First-principles data

K3Sc3Te5Se (Cm) / PET-OMat-S (machine-learned potential) / polycrystalline transverse sound velocity: 2.110 km s⁻¹ / θD from elastic constants: 219.6 K
LiAgTe (Cmme) / MGGAC / direction-averaged hole mass mh (harmonic mean): 0.594 m_e
KNa3Te2 (P-4m2) / DFT (PBEsol) / c33: 31.05 GPa / c44: 6.60 GPa / Poisson's ratio (Hill): 0.306 / aggregate compressional wave velocity VP: 3.182 km s⁻¹ / polycrystalline transverse sound velocity: 1.681 km s⁻¹ / θD from elastic constants: 171.0 K
Ga2PSb (R3m), (0001) plane strained biaxially by +2.4%, remaining dimensions unchanged / DFT-LDA / strain energy: 13.20 meV per atom / average in-plane stress (tensile positive): 3.473 GPa
CdZn4Se5 (R3m), under biaxial strain of -0.75% in the (0001) plane / DFT (PBEsol) / calculated band gap Eg: 0.80 eV [experiment: Cd0.2Zn0.8Se (alloy, zincblende, F-43m): band gap 2.37 eV (film, 300 K, spectroscopic ellipsometry)]
MgPd2Ga (P4/mmm) / r2SCAN meta-GGA / E_form: -0.69 eV atom⁻¹
PtNiSe4 (P2/m) / PBEsol+DMFT / max. long-lived d moment (PM state): 0.086 μB / maximum instantaneous local moment of a d shell: 0.985 μB / quasiparticle mass enhancement factor m*/mb: 1.094
AgCNSe (Pnnm) / WC / calculated band gap Eg: 1.98 eV
Rb4KH5 (R-3m), under biaxial strain of -3% in the (0001) plane / PET-OMat-S (machine-learned potential) / strain energy: 4.066 meV per atom / average in-plane stress (tensile positive): -0.853 GPa
PbSnSSe (P2/m) / r2SCAN+rVV10+SOC / volume per atom: 26.3 Å^3/atom
GaSBr (C2/m) / r2SCAN+D3(BJ) (remark: doubtful) / effective mass of electrons: 0.49 m_e
CuGePAs (R3m) / r2SCAN+SOC / density of states N(E) averaged over approximately EF ± 0.2 eV: 0.316 states/eV per atom / avg. Fermi velocity vF: 5.912 10⁵ m/s
CsK4ClI4 (Immm) / MACE-MPA-0 (machine-learned potential) / E_form: -1.70 eV atom⁻¹
Ga3AlN3P (R3m) / MACE-MPA-0 (machine-learned potential) / c44: 52.40 GPa / Poisson's ratio (Hill): 0.270 / calculated Vickers hardness (empirical relation): 9.009 GPa / aggregate compressional wave velocity VP: 6.305 km s⁻¹ / polycrystalline transverse sound velocity: 3.542 km s⁻¹ / θD from elastic constants: 492.9 K
In2Cu (C2/c) / r2SCAN meta-GGA / ⟨d⟩ from the In site to its 12 NNs: 3.132 Å
Cd4Zn2SSe5 (P3m1) / PET-OMat-S (machine-learned potential) / volume per atom: 27.1 Å^3/atom
Sn3Si5GeC3 (Cm), -1.5% biaxial strain in the (001) plane / HISS+SOC / calculated lowest direct bandgap: 0.722 eV / strain energy: 7.386 meV per atom / average in-plane stress (tensile positive): -4.555 GPa
W2Ti2Ge3Si5 (P4mm) / SevenNet-l3i5 (machine-learned potential) / GH: 65.33 GPa / isotropic Young's modulus in the Voigt–Reuss–Hill (VRH) scheme: 174.2 GPa / c11: 306.9 GPa / c12: 120.5 GPa / c13: 86.96 GPa / c33: 362.6 GPa
NbRu7 (P-6m2) / BEEF-vdW / density of states N(E) averaged over approximately EF ± 0.2 eV: 0.947 states/eV per atom
MgZn5Te6 (P3m1), under biaxial strain of +1.6% in the (10-10) plane / GW (G0W0@PBEsol) / calculated band gap Eg: 2.01 eV
Li2LaAlO4 (I-42m), under biaxial strain of +1.6% in the (110) plane / DFT (PBEsol) / static dielectric constant κ: 15.0
PdAu2Zn2 (R-3m) / DFT (PBEsol) / density of states N(E) averaged over approximately EF ± 0.2 eV: 0.220 states/eV per atom
VN (vanadium mononitride) (I4_1md) / r2SCAN meta-GGA / lowest optical-branch frequency at the BZ center (negative for an imaginary mode): 296.7 1/cm
Rb2Ag2ThO4 (C2/m) / HSE06 hybrid DFT / volume per atom: 19.9 Å^3/atom